Calculated properties

HfPd2Se6 [C2/m] (+2% biaxial strain in the (010) plane, other dimensions held) was studied in r²SCAN+rVV10, where its mean distance to the nearest neighbour equals 2.539 Å, its shortest distance from Pd to its first shell of neighbours equals 2.489 Å and its longest distance from Pd to its first shell of neighbours equals 2.579 Å.
Within hybrid DFT (HSE06), Sc2Ni6B [Fm-3m] is found to have a lowest optical phonon at the zone centre (negative if imaginary) of 106.4 cm⁻¹.
TaMoN [P4/nmm] (uniaxially strained by +2% along [001], zero transverse strain) was studied in DFT (LDA), where its density of states within about 0.2 eV of the Fermi level equals 0.267 states/eV per atom.
Within GLLB-SC, ordered Sn0.8Ge0.2Te [I4] (+2% (001) biaxial strain) is found to have a computed smallest direct gap of 0.996 eV.
Within DFT (PBEsol), NbRu4Al3 [I4/mmm] is found to have a computed band gap of 0.00 eV.
YbMnIn5 [P4/mmm] was studied in DFT (PBEsol) (remark: 4f moments left out), where its net moment equals 0.41 μB per atom.
Sn2Si5C [I-4] (+3.6% (001) biaxial strain) was studied in DFT (r2SCAN), where its strain normal to the (001) plane equals -3.361 %.
UPSe [P4/nmm] (uniaxially strained by +2.4% along [001], zero transverse strain) was studied in rMS-RPBEl, where its net moment equals 0.74 μB per atom. Experimentally, unstrained UPSe (I4/mmm) has a saturation moment per atom of 0.3433 μB (5 K, spontaneous moment from easy-axis magnetisation).
L12 NbCo3 [Pm-3m] (+1.6% uniaxial strain along [001]) was studied in DFT (r2SCAN), where its density equals 9.535 g/cm³, its mean distance to the nearest neighbour equals 2.534 Å, its shortest distance from Nb to its first shell of neighbours equals 2.534 Å, its longest distance from Nb to its first shell of neighbours equals 2.560 Å and its mean transverse strain equals -0.487 %.
YAgCuPb [F-43m] was studied in PET-OMat-S (machine-learned potential), where its lowest optical phonon at the zone centre (negative if imaginary) equals 90.18 cm⁻¹.
CsMg3ZnPAs2 [Pmm2] (-1.5% (010) biaxial strain) was studied in r²SCAN+rVV10, where its hole mass (harmonic mean over directions) equals 0.434 m_e and its median energy of the optical transitions equals 4.424 eV.
ScHf4Fe5 [P4/mmm] was studied in MS-B86bl, where its energy of formation equals -0.32 eV per atom.